C9H3Co2FO6 (C2/c): calculated and measured properties

### Volume
| source | value | notes |
|---|---|---|
| r²SCAN+rVV10 | 10.71 Å³/atom | calculated |
| measured | 11.00 Å³/atom | 150 K, diffraction |